Calculated properties

Calculations on InLa2ScO6 (R3, #146) with MACE-MPA-0 (machine-learned potential) yield an energy of formation of -3.2 eV per atom.

Calculations on TiLa3O6 (P-62m, #189) with SevenNet-l3i5 (machine-learned potential) yield an energy of formation of -3.2 eV per atom.

With PBE+D3(BJ), we obtain for a two-dimensional crystal of GaTe (uniaxial strain εyy = +1%, y in-plane and ⊥ shortest lattice vector) an ionization potential of 5.3 eV.

Calculations on hexagonal CsMgCl3 (P63/mmc) (-2.4% biaxial strain in the (0001) plane) with DFT (PBE) yield a static permittivity of 8.

With PET-MAD-S 1.6+D3(BJ) (machine-learned potential), we obtain for beta-CuBr (P63mc, #186) a volume of 22 Å³ per atom. In the lab, CuBr (P63mc) shows a volume of 23.77 Å³/atom (diffraction).

With DFT-LDA, we obtain for MnCo4Fe5 (P4/mmm, #123) a net moment of 2.0 μB per atom.

With DFT (PBEsol), we obtain for BiScO3 (Cc, #9) (-2.4% (100) biaxial strain) a lattice constant a of 9.944 Å, a lattice constant b of 5.644 Å, a lattice constant c of 9.781 Å, a density of 7.668 g/cm³, a mean distance to the nearest neighbour of 2.094 Å and a shortest distance from O to its first shell of neighbours of 2.059 Å.

Calculations on rock salt PbTe (Fm-3m, #225) with PBE0@PBE yield a calculated band gap of 1.6 eV. When it is measured, the band gap is 0.3 eV (298 K).

With GFN1-xTB (tight binding), we obtain for wurtzite BP (P63mc) (+0.5% biaxial strain in the (0001) plane) (remark: without LO-TO splitting) a top optical phonon of 780 cm⁻¹. In experiments on unstrained BP (zinc blende, F-43m), the highest zone-centre phonon is 794 cm⁻¹ (300 K, Raman scattering).

With PET-MAD-S 1.6 (machine-learned potential), we obtain for AlIn3Sb3As (Pmmm, #47) (remark: without LO-TO splitting) a top optical phonon of 211 cm⁻¹.

With DFT (PBE), we obtain for NbYO4 (Cmmm, #65) a volume of 13 Å³ per atom. Measurements on NbYO4 (C2/c) find a volume of 12.36 Å³/atom (diffraction).

Calculations on Hf4Nb2CN5 (P-3m1) with PET-OMAD-S (machine-learned potential) yield a volume of 11 Å³ per atom.

With DFT-LDA, we obtain for a two-dimensional crystal of ReWS2Se2 a density of states within about 0.2 eV of the Fermi level of 0.434 states/eV per atom.

With DFT (PBE), we obtain for ordered GaAs0.5Sb0.5 (P3m1, #156) (biaxially strained by +3% in the (0001) plane, cell otherwise fixed) a mean distance to the nearest neighbour of 2.590 Å, a shortest distance from Ga to its first shell of neighbours of 2.525 Å and a longest distance from Ga to its first shell of neighbours of 2.724 Å.

Calculations on SnGe2Te3 (Cm) with DFT (PBEsol) yield a volume of 29 Å³ per atom.

Calculations on TaSi4C5 (P3m1, #156) with r2SCAN meta-GGA yield a volume of 11 Å³ per atom.

With r2SCAN meta-GGA, we obtain for KCuCoF5 (Imma) a largest spin moment on one atom of 2.890 μB.

With r2SCAN meta-GGA, we obtain for Ge2SiC (P-4m2, #115) (+2% (001) biaxial strain) a density of states within about 0.2 eV of the Fermi level of 0.045 states/eV per atom.

With TPSS, we obtain for ordered TaS0.5Se1.5 (R3m, #160) (remark: doubtful: it includes the strain energy of another functional's geometry) an energy relative to the Pm order of 0.896 meV/atom.

With r2SCAN meta-GGA, we obtain for α-Sn (Fd-3m) a volume of 35 Å³ per atom. As measured, Sn (Fd-3m) has a volume of 34.19 Å³/atom (diffraction).

Calculations on SnZrCa2O6 (I4/m, #87) with HSE06@PBE yield a calculated band gap of 6.1 eV.

Calculations on CaF2 (Fm-3m) with SevenNet-l3i5 (machine-learned potential) yield a volume of 14 Å³ per atom. Experiment gives it a volume of 13.59 Å³/atom (298 K, diffraction).

With DFT (PBEsol), we obtain for low quartz (SiO2) (-3% (0001) biaxial strain) an energy relative to the unstrained cell of 6.496 meV/atom and a mean in-plane stress, positive in tension of -2.711 GPa.

Calculations on BiS2 (P63/mmc, #194) with r2SCAN+D3(BJ) yield a density of 6.282 g/cm³, a mean distance to the nearest neighbour of 2.796 Å, a lattice constant a of 3.864 Å, a lattice constant c of 11.17 Å and a shortest distance from Bi to another atom of 2.796 Å.